With r2SCAN meta-GGA, we obtain for MgCdSe2 (I-42d) a direction-averaged hole mass m_h (harmonic mean) of 0.426 mₑ.
Calculations on cubic niobium cobalt silicide NbCoSi (No. 216) with GGA-PBEsol yield a K_0 of 210 GPa.
With rSCAN, we obtain for LaScAl4 (F-43m) (1 + 1 superlattice) a density of states N(E) averaged over approximately E_F ± 0.4 eV of 0.568 states/eV per atom.
Calculations on triclinic magnesium manganese tungsten oxide MgMnW2O8 (No. 2) (2/2 superlattice) with r²SCAN+rVV10 (remark: not the ground state) yield an electron effective mass m* of 2.07 mₑ.
Calculations on fluorite-type O2Sn with PET-OMat-S (machine-learned potential) yield a K_0 of 175 GPa. In experiments on O2Sn (P42/mnm), the bulk modulus is 205 GPa.
With HSE06 hybrid DFT, we obtain for CoCu2 (Cmcm) a density of states N(E) averaged over approximately E_F ± 0.4 eV of 0.292 states/eV per atom, a spin polarization near the Fermi level of -23.45 % and a max. atomic spin moment m_s of 2.030 μ_B.
With GGA-PBEsol, we obtain for monoclinic As2HgP2Zn (No. 5) (1/1 superlattice) a volume of 21.4 Å³/atom.
Calculations on WZ AsGa with DFT-LDA yield a volume of 22.3 Å³/atom. When AsGa (F-43m) is measured, the volume is 22.59 Å³/atom (diffraction).
With r2SCAN meta-GGA, we obtain for cubic HfMn4Zn intermetallic (No. 216) a calculated energy band gap of 0.00 eV.
Calculations on rhombohedral AsHSr (No. 160) with SCAN+rVV10 yield a direction-averaged hole mass m_h (harmonic mean) of 0.283 mₑ.
With PET-OMat-S (machine-learned potential), we obtain for monoclinic Hg4Mg2S4SeTe (No. 8) a K_0 of 45 GPa.
Calculations on CoRuCuAl2 (P4mm) (1 + 1 superlattice) with GGA-PBEsol yield a heat of formation of -0.35 eV per atom.
With GGA-PBEsol, we obtain for tetragonal CdY3Al2 intermetallic (No. 123) a volume of 23.5 Å³/atom.
Calculations on rhombohedral AsBiLu4Sb2 (No. 166) (1/1 superlattice) with DFT-LDA yield a density of states N(E) averaged over approximately E_F ± 0.4 eV of 0.180 states/eV per atom.
With r²SCAN+rVV10+SOC, we obtain for a two-dimensional structure of At2Pb (two monolayers stacked with a 180° twist, astatine above lead) a conduction band minimum below the vacuum level of 4.28 eV.
With HSE06 hybrid DFT, we obtain for tetragonal LaPt4 intermetallic (No. 139) a density of states N(E) averaged over approximately E_F ± 0.4 eV of 0.805 states/eV per atom.
With rigid-ion Morse (force field), we obtain for tetragonal calcium manganese oxide CaMnO2 (No. 123) (1/1 superlattice) (remark: not the ground state) a volume of 12.5 Å³/atom.
With r²SCAN+SOC, we obtain for orthorhombic Cu2GeSTe2 (No. 44) a calculated energy band gap of 0.00 eV.
With TASK, we obtain for monoclinic strontium magnesium oxide SrMgO4 (No. 5) an electron effective mass m* of 2.02 mₑ.
With r2SCAN meta-GGA, we obtain for B2 IrAl (Pm-3m) an a-axis length of 2.994 Å, a crystal density of 13.56 g cm⁻³, an average distance from each atom to its closest neighbor of 2.593 Å and a mean separation ⟨d⟩ between iridium and its 8 closest neighbors of 2.593 Å. In the lab, it shows a = 2.987 Å and a density of 13.709 g/cm³ (X-ray).
With BEEF-vdW, we obtain for cubic barium tantalum oxide BaTaO3 (No. 221) a volume of 14.1 Å³/atom.
With r²SCAN+rVV10, we obtain for V3Mo3RhGa (R3) (1 + 1 superlattice) a density of states N(E) averaged over approximately E_F ± 0.4 eV of 1.050 states/eV per atom.
With WC, we obtain for tetragonal CoNiGa2 intermetallic (No. 123) (3/3 superlattice) a net magnetic moment μ of 0.04 μB per atom.
Calculations on trigonal strontium vanadium oxide Sr2VO3 (No. 164) with r²SCAN+D3(BJ) (remark: not the ground state) yield a net magnetic moment μ of 0.50 μB per atom.
Calculations on orthorhombic AsPSnZn (No. 24) (1/1 superlattice) with GLLB-SC yield an electron effective mass m* of 0.05 mₑ.
Calculations on 3R-NbSe2 (R3m) with DFT-LDA (remark: doubtful: it includes the strain energy of another functional's geometry) yield a heat of formation of -0.88 eV per atom.
With PBEsol+D3, we obtain for tetragonal rubidium copper gold carbide Rb2CuAuC4 (No. 123) (1/1 superlattice) a volume of 24.4 Å³/atom.
Calculations on orthorhombic AlGaS2Te (No. 25) (2/2 superlattice) with HSE06 hybrid DFT yield a mean separation ⟨d⟩ between aluminum and its 4 closest neighbors of 2.364 Å.
Calculations on Zr3Ti3CN2 (P31m) (1 + 1 superlattice) with GGA-PBEsol yield a calculated energy band gap of 0.00 eV.
With r2SCAN meta-GGA, we obtain for GdErB3C2 (Pmmm) (2 + 2 superlattice) a heat of formation of -0.66 eV per atom.
Calculations on VCoNiSi3 (R3m) with r²SCAN+rVV10 yield a calculated energy band gap of 0.51 eV.
With HSE06 hybrid DFT, we obtain for Ga4P2AsSb (I-4) a calculated energy band gap of 1.54 eV.